Computed values

HSEsol+SOC predicts that cubic perovskite rubidium magnesium chloride has a calculated Eg of 5.6 eV.
HSE06 hybrid DFT gives YAuIn5 (P4/mmm, #123) a calculated Eg of 0.0 eV.
r2SCAN+SOC predicts that RbLaSnBr6 (P312, #149) ((11-20) plane strained biaxially by -1%) has a calculated Eg of 3.3 eV.
PBE0 gives HgBe4S5 (I-4m2) (-3% uniaxial strain along [110], other dimensions held) a calculated Eg of 3.8 eV.
HSE06 hybrid DFT predicts that Zn2Cd3S2Te3 (Imm2, #44) has a calculated Eg of 1.4 eV.
RS-DDH gives Hf2SnSSe5 (P3m1, #156) (uniaxial strain ε = +2.4% along [11-20]) a calculated Eg of 1.0 eV.
HISS predicts that Ti6O (P-31m) (-1% uniaxial strain along [11-20]) has a calculated Eg of 0.0 eV.
HSE06 hybrid DFT predicts that Lu3ScZn2In2 (I4mm, #107) has a calculated Eg of 0.0 eV.
DD-r2SCANH predicts that Bi2Se2Te (Immm, #71) has a calculated Eg of 0.8 eV. When Bi2Se2Te (alloy, R-3m) is measured, the band gap is 0.25 eV (ARPES at 10-80 K).
HSE06 hybrid DFT predicts that PtPdSi4 (P4/mmm, #123) has a calculated Eg of 0.0 eV.
r2SCAN+SOC gives Sr2Fe2OS2Cl2 (I4/mmm, #139) (uniaxial strain ε = +1% along [001]) a calculated Eg of 0.0 eV.
AM05 predicts that YZrN2 (C2/m, #12) has a calculated Eg of 0.0 eV.
HSE06 hybrid DFT gives wurtzite magnesium selenide a calculated Eg of 3.7 eV. Experiment gives MgSe (zinc blende, F-43m) a band gap of 4.05 eV (300 K).
r2SCAN meta-GGA predicts that MgHgIrCu3 (R3m, #160) has a calculated Eg of 0.0 eV.
B3PW91 predicts that K2Mg2PBi (P4mm, #99) has a calculated Eg of 1.8 eV.
HSE06 hybrid DFT predicts that CaTiPt2Ge (I-4m2, #119) has a calculated Eg of 0.0 eV.
r2SCAN+rVV10 predicts that HfNiSi (P4/nmm, #129) has a calculated Eg of 0.0 eV.
rSCAN gives MoAlSi (P3212) (on the lattice of TaAlSi) a calculated Eg of 0.0 eV.
HSE06 hybrid DFT predicts that B2 CoGa (Pm-3m, #221) (at 3 GPa) has a calculated Eg of 0.0 eV.
DFT-LDA gives Al2SSe2 (Imm2, #44) a calculated Eg of 1.9 eV.
HSE06 hybrid DFT predicts that SrBi2S6 (P-31m) (-1% uniaxial strain along [1-100]) has a calculated Eg of 0.7 eV.
HSE06 hybrid DFT predicts that LaBiAl2O6 (R3, #146) ((0001) plane strained biaxially by +1%) has a calculated Eg of 4.6 eV.
HISS predicts that Mn6InGaC2 (Fm-3m, #225) (uniaxial strain ε = -1% along [001]) has a calculated Eg of 0.0 eV.
DSH gives Rb2Li2ThO4 (C2/m) a calculated Eg of 6.9 eV.
HSEsol gives LaPtSi (I41md) a calculated Eg of 0.0 eV. In the lab, LaPtSi (I41md) shows a band gap of 0 eV (tI12, a metal, no gap).
SOGGA predicts that TiRhCu4 (F-43m, #216) has a calculated Eg of 0.0 eV.
DFT (PBEsol) gives CaZn3Se4 (P-43m, #215) a calculated Eg of 1.3 eV.
evGW0@r2SCAN predicts that Sn3SeS5 (R3, #146) has a calculated Eg of 2.4 eV.
MN15-L predicts that Ge2C (I-4m2, #119) (remark: doubtful: so small a gap may close between the k-points) has a calculated Eg of 0.0 eV.
vdW-DF3-opt1 predicts that scandium thiophosphate (P-1, #2) has a calculated Eg of 1.5 eV.
DD-r2SCANH gives GaAlSb2 (Pmm2) a calculated Eg of 1.3 eV.
HISS gives Rb2HSeI (P21/m, #11) a calculated Eg of 4.4 eV.